First-principles data

Q: What does LDA give for tetragonal V$_4$W (space group I4/m, #87)?
A: The average DOS within approximately ±0.4 eV of the Fermi level is 1.395 states/eV per atom.

Q: What does HSE06 give for monoclinic Hg$_2$Cd$_2$Mg$_2$S$_4$TeSe (space group Cm, #8) (SL with (m, n) = (2, 2))?
A: The electron effective mass is 0.16 m0.

Task: estimate the PBEsol result for orthorhombic NbGeO$_4$ (space group Cmmm, #65) (SL with (m, n) = (1, 1)).
Answer: cell volume per atom 11 Å³/atom

Q: What does PET-OMat-S (machine-learned potential) give for Y3PtZn2 (space group P4/mmm)?
A: The cell volume per atom is 22 Å³/atom.

Q: What does SCAN+rVV10 give for LaCl2I (space group P21/m) (remark: doubtful)?
A: The electron effective mass is 4.25 m0.

Task: estimate the r²SCAN result for orthorhombic InNi$_2$La (space group Pmma, #51).
Answer: cell volume per atom 19 Å³/atom

Task: estimate the MACE-MPA-0 (machine-learned potential) result for hexagonal Cd$_2$Pd$_3$Ni$_3$ (space group P$\bar{6}$m2, #187) (SL with (m, n) = (1, 1)).
Answer: G$_{Hill}$ 42.30 GPa, Young's modulus (Voigt–Reuss–Hill average) 112.7 GPa, highest Γ-point phonon frequency of the simulation cell 213.9 1/cm, ν$_H$ 0.332, isotropic aggregate V$_P$ 4.122 km/s and transverse acoustic velocity v$_T$ in polycrystalline form 2.065 km/s

Q: What does r2SCAN+D3(BJ) give for rhombohedral niobium disulphide (NbS$_2$) (space group R$\bar{3}$m, #166)?
A: The cell volume per atom is 20 Å³/atom.

Q: What does PET-MAD-S 1.6 (machine-learned potential) give for tetragonal Sr$_4$CaCdN$_2$Bi$_2$ (space group P4/mmm, #123) (SL with (m, n) = (1, 1))?
A: The cell volume per atom is 26 Å³/atom.

Q: What does PBEsol give for tetragonal Au$_4$Ni$_2$RuFe (space group P4mm, #99) (SL with (m, n) = (2, 2))?
A: The magnetic moment per atom is 0.4 μB per atom.

Task: estimate the PBEsol result for tetragonal Ba$_4$SbBiO (space group I4mm, #107).
Answer: ΔE$_f$ -1.6 eV/atom

Task: estimate the SevenNet-0 (machine-learned potential) result for rhombohedral GaAg$_2$RuSc$_4$ (space group R$\bar{3}$m, #166).
Answer: C44 10.80 GPa, highest Γ-point phonon frequency of the simulation cell 198.6 1/cm, ν$_H$ 0.404, isotropic aggregate V$_P$ 4.053 km/s, transverse acoustic velocity v$_T$ in polycrystalline form 1.625 km/s and elastic-constant Debye temperature T$_D$ 205.1 K

Q: What does r²SCAN give for triclinic SnAu$_2$Ag$_2$GeO$_4$ (space group P$\bar{1}$, #2) (SL with (m, n) = (2, 2))?
A: The cell volume per atom is 17 Å³/atom.

Q: What does DD-PBE0 give for orthorhombic SnGeSe$_4$ (space group P222$_1$, #17) (SL with (m, n) = (4, 4))?
A: The threshold energy for strong absorption (10 per micrometer) is 2.708 eV, the reflectance at 589 nm is 23.85 %, the real refractive index (589 nm) is 2.909, the k at 589 nm is 0.000, the real refractive index (193 nm) is 1.783 and the k at 193 nm is 1.692.

Q: What does OFR2 give for orthorhombic Co$_3$Fe$_3$Pd$_2$Pt$_2$ (space group Pmm2, #25) (SL with (m, n) = (1, 1))?
A: The average DOS within approximately ±0.4 eV of the Fermi level is 0.905 states/eV per atom, the spin polarization near E$_F$ is -53.70 % and the maximum site-projected spin moment is 2.938 μB.

Q: What does LDA give for tetragonal Pd$_3$Pt$_4$Fe (space group I4/mmm, #139)?
A: The magnetic moment per atom is 0.0 μB per atom.

Q: What does PET-MAD-S 1.6 (machine-learned potential) give for orthorhombic Zn$_2$Sc$_4$SeS (space group Amm2, #38) (SL with (m, n) = (1, 1))?
A: The elastic-constant Debye temperature T$_D$ is 380.4 K.

Q: What does r²SCAN give for tetragonal GaAlNb$_2$ (space group I$\bar{4}$m2, #119) (SL with (m, n) = (1, 1))?
A: The average DOS within approximately ±0.4 eV of the Fermi level is 0.328 states/eV per atom.

Q: What does PET-OMat-S (machine-learned potential) give for VCoSi (space group P63/mmc)?
A: The bulk modulus B is 200 GPa.

Q: What does MVS give for rhombohedral Nb$_3$Hf$_3$Si$_2$ (space group R$\bar{3}$, #148) (SL with (m, n) = (2, 2))?
A: The average DOS within approximately ±0.4 eV of the Fermi level is 0.881 states/eV per atom.

Q: What does r²SCAN give for monoclinic Al$_4$RuOs (space group P2$_1$/c, #14) (SL with (m, n) = (2, 2))?
A: The crystal density is 7.950 g/cc, the mean nearest-neighbour distance is 2.566 Å, the a is 8.300 Å, the b is 7.962 Å, the cell length c is 5.047 Å and the lattice angle β of the conventional cell is 90.02 degrees.

Task: estimate the PET-OMat-S (machine-learned potential) result for Hf4Co2NiPd (space group Pmm2) (1 + 1 superlattice).
Answer: bulk modulus B 152 GPa

Task: estimate the PBEsol result for tetragonal AuCuAgI$_4$ (space group I$\bar{4}$, #82).
Answer: average DOS within approximately ±0.4 eV of the Fermi level 0.653 states/eV per atom

Task: estimate the PBEsol result for orthorhombic TiAu$_2$ (space group Cmcm, #63).
Answer: cell volume per atom 17 Å³/atom
As measured, TiAu2 (I4/mmm) has a volume of 16.74 Å³/atom (diffraction).